Simulation summary

NbNi<sub>4</sub>Al<sub>5</sub> in P4/mmm, #123 by BEEF-vdW -> enthalpy of formation -0.6 eV atom⁻¹
SrMg2PAs in Cm by HSE06 -> calculated band-gap energy 2.0 eV
CaSc2ZrO6 in R3, +2.4% shear strain between [11-20] and [0001] by r2SCAN -> min. optical phonon freq. at Γ (imag. as negative) 175.0 cm⁻¹, mean electronic dielectric constant ε<sub>∞</sub> 4.173, static refractive index n(0) averaged over directions 2.043
ZnIr2Ga in Fm-3m by PBEsol -> min. optical phonon freq. at Γ (imag. as negative) 137.3 cm⁻¹
K<sub>4</sub>ZnSb<sub>2</sub> in R-3m, #166, +2% biaxial strain in the (10-10) plane by DD-RSH-CAM -> calculated band-gap energy 1.9 eV
Cd<sub>5</sub>HgSe<sub>2</sub>Te<sub>4</sub> in C2, #5 by PBEsol (remark: doubtful: the gap is so narrow that the bands may be inverted) -> electron effective mass 0.03 m0
In<sub>2</sub>STe<sub>2</sub> in I4<sub>1</sub>md, #109 by HISS -> calculated band-gap energy 2.2 eV
La<sub>6</sub>As<sub>3</sub>P in Cm, #8 by r2SCAN (remark: without LO-TO splitting) -> highest Γ-point phonon frequency 246 cm⁻¹
B2 rhodium aluminide, -1% uniaxial strain along [110] by HSE06 -> calculated band-gap energy 0.0 eV
B<sub>5</sub>N<sub>3</sub>PAs in Imm2, #44 by B3PW91 -> calculated band-gap energy 1.8 eV
BaMg<sub>2</sub>Sb<sub>2</sub> in I4/mmm, #139 by PBEsol (remark: without LO-TO splitting) -> highest Γ-point phonon frequency 261 cm⁻¹
Si<sub>3</sub>GeN<sub>4</sub>O<sub>2</sub> in P1, #1 by r2SCAN -> highest Gamma-point phonon wavenumber of the calculated cell 1074 cm⁻¹, alloy formation enthalpy from the Cmc21 parent compounds Si<sub>2</sub>N<sub>2</sub>O and Ge<sub>2</sub>N<sub>2</sub>O 1.914 meV per atom
AlB<sub>4</sub>N<sub>5</sub> in R3m, #160, at 15 GPa by r2SCAN-L -> average volume per atom 7 Å3/atom
AuZn in I4<sub>1</sub>/amd, #141 by LDA -> mean density of states in a window of roughly ±0.2 eV centred on E<sub>F</sub> 0.166 states/eV per atom, ⟨v<sub>F</sub>⟩ 12.77 10⁵ m/s
LaCo<sub>2</sub>B<sub>2</sub> in I4/mmm, #139, at 3 GPa by PBEsol+DMFT -> max. long-lived d moment (PM state) 0.030 Bohr magnetons, maximum instantaneous local moment of a d shell 1.413 Bohr magnetons, quasi-particle mass in units of the bare band mass 1.148
lead hafnium oxide in C2/m, #12 by r2SCAN+rVV10 -> average volume per atom 15 Å3/atom; vs expt.: PbHfO3 (Pbam): volume = 13.97 Å³/atom (diffraction)
RbO in Cmce, #64 by r2SCAN+D3(BJ)-ATM -> highest Gamma-point phonon wavenumber of the calculated cell 834.6 cm⁻¹
strontium hexafluorozirconate in Cmme, #67 by r2SCAN -> mean electronic dielectric constant ε<sub>∞</sub> 2.393, static refractive index n(0) averaged over directions 1.547
CsCl-type ruthenium monosilicide by HISS (remark: without LO-TO splitting) -> highest Γ-point phonon frequency 234 cm⁻¹
TiSO in P2<sub>1</sub>2<sub>1</sub>2, #18 by HSE06 -> calculated band-gap energy 1.2 eV
Nb4Cu in Fmmm by PBEsol -> average volume per atom 16 Å3/atom
Ta<sub>3</sub>Ru<sub>4</sub>Cu in Pmmm, #47, +4.5% uniaxial strain along [001] by HISS+SOC -> calculated band-gap energy 0.0 eV
ZrAl2Ga in I4/mmm by HSEsol -> bulk modulus B<sub>0</sub> 115 GPa
InAl<sub>2</sub>BN<sub>4</sub> in P-42m, #111 by HSE03 -> calculated smallest valence-to-conduction band gap at the same k-point 3.090 eV
HfZrZnIn in I4/mmm, #139, at 5 GPa by HSE06 -> mean density of states in a window of roughly ±0.2 eV centred on E<sub>F</sub> 0.617 states/eV per atom
Y<sub>3</sub>AsTe<sub>2</sub> in P-3m1, #164 by PET-OMat-S (machine-learned potential) -> C<sub>44</sub> 49.66 GPa, ν (Hill average) 0.294, isotropic aggregate V<sub>P</sub> 4.211 km s⁻¹, aggregate shear-wave velocity V<sub>S</sub> 2.275 km s⁻¹, Debye temperature derived from elastic moduli 249.6 K
TaFeNiAl in F-43m, #216 by PBEsol -> mean density of states in a window of roughly ±0.2 eV centred on E<sub>F</sub> 0.920 states/eV per atom, ⟨v<sub>F</sub>⟩ 2.377 10⁵ m/s, spin polarization near E<sub>F</sub> 2.37 %, Voigt–Reuss–Hill shear modulus 67.15 GPa, Young's modulus E in the Hill approximation 179.9 GPa, C<sub>11</sub> 229.9 GPa
SrLaPSe in R3m, +1.6% biaxial strain in the (0001) plane, other dimensions held by r2SCAN (remark: without LO-TO splitting) -> highest Γ-point phonon frequency 235 cm⁻¹
LaPbSbO<sub>6</sub> in P312, #149 by PBEsol -> bulk modulus B<sub>0</sub> 125 GPa
Ga<sub>4</sub>CO<sub>4</sub> in I-4, #82, +1% uniaxial strain along [110] by PBEsol -> average volume per atom 13 Å3/atom
Nb<sub>8</sub>Ag in I4/mmm, #139, +1% biaxial strain in the (001) plane by r2SCAN -> average volume per atom 18 Å3/atom
γ′-gallium monoselenide, -3% biaxial strain in the (0001) plane by HSE06+D3 -> calculated smallest valence-to-conduction band gap at the same k-point 2.560 eV, strain-induced change in total energy 17.64 meV per atom, average in-plane stress (σ<sub>xx</sub> + σ<sub>yy</sub>)/2 (tensile > 0) -4.106 GPa; vs expt.: unstrained GaSe (ε, P-6m2): smallest direct gap = 2.13 eV (single crystal, 4.2 K, magneto-optical absorption)